Simulation summary

crystal, symmetry, system, method, calculated min. direct gap [eV], measured
ordered In₀.₅Al₀.₅P, "P3m1, no. 156", (0001) in-plane biaxial strain of -4.5%, PBEsol, 1.188, "In0.5Al0.5P (zincblende random alloy, F-43m): smallest direct gap 2.6 eV (film, low-temperature optical absorption)"
ordered Ge₀.₁₂₅Si₀.₈₇₅, "P4̄m2, no. 115", -, HSE06@PBE, 1.228, -
TlYS₂, "R3̄m, no. 166", lattice parameters set to KYS₂ values, PBEsol, 2.139, -
2H-SnS₂, "P3̄m1, no. 164", -, GW (G0W0@LDA), 2.511, "smallest direct gap 2.88 eV (CdI2 type (C6), direct transition, optical absorption)"
zinc blende InP, -, -, GW (G0W0@PBE), 1.168, band gap 1.35 eV (300 K)
ordered In₀.₅Al₀.₅Sb, "P4̄m2, no. 115", lattice parameters set to GaAlSb₂ values, r²SCAN, 1.430, -
CaZn₂As₂, "P3̄m1, no. 164", lattice parameters set to CaZn₂P₂ values, r2SCANh, 1.868, -
ordered Cd₀.₅Hg₀.₅S, "P4̄m2, no. 115", -, PBE0, 1.668, -
GaAl₂P₂As, "I4̄m2, no. 119", -, GW (G0W0@PBEsol), 2.447, -
ZrPtGe, "F4̄3m, no. 216", under 3 GPa, PBEsol, 1.890, -
delafossite ScCuO₂, "R3̄m, no. 166", (101̄0) in-plane biaxial strain of +2%, PBEsol, 2.177, "unstrained ScCuO2 (3-layer polytype, R-3m): optical gap 3.88 eV (powder, UV-vis absorption spectra)"
InScN2, P-4m2, -, GW (G0W0@PBE), 2.721, -
CdCl2-type CdBr₂, -, under 4 GPa, LDA, 2.672, CdBr2 (R-3m) at ambient pressure: band gap 4.5 eV
C, "Fd3̄m, no. 227", -, r²SCAN, 5.847, "smallest direct gap 7.02 eV (diamond, single crystal, 295 K, type IIb, optical)"
wurtzite ZnS, P63mc, -2% biaxial strain in the (11-20) plane, HSE06@PBE, 3.562, "unstrained ZnS (2H, P63mc): band gap 3.91 eV (2 K, gap at Gamma)"
NaMgAs, "P4/nmm, no. 129", -, HSE06@PBE, 1.745, -
vacancy-ordered double perovskite Cs₂SnCl₆, -, -, HSE06@PBE, 3.989, "optical gap 4.89 eV (powder, diffuse reflectance)"
B1 SrS, -, "uniaxial strain ∥ [111]: +2.4%, transverse dimensions constant", B3LYP, 4.790, "unstrained SrS (NaCl type, Fm-3m): smallest direct gap 4.83 eV (single crystal, 2 K, direct gap at X point)"
rutile ZnF2, P42/mnm, -, GW (G0W0@PBE), 7.141, band gap 7.0 eV
OsS2, Pnnm, -, PBE0, 1.751, -
ordered Mg₀.₅Cd₀.₅S, "P4̄m2, no. 115", "+3% (001) biaxial strain, out-of-plane dimension fixed", HSE06@PBE, 2.914, -
rock-salt CaSe, Fm-3m, -, PBE0, 4.709, smallest direct gap 4.9 eV (at an unstated temperature)
ScAlN2, R3m, "+1% uniaxial strain along [1-100], other dimensions held", PBEsol, 3.096, -
RbO3F, R3m, -, B3LYP, 4.475, -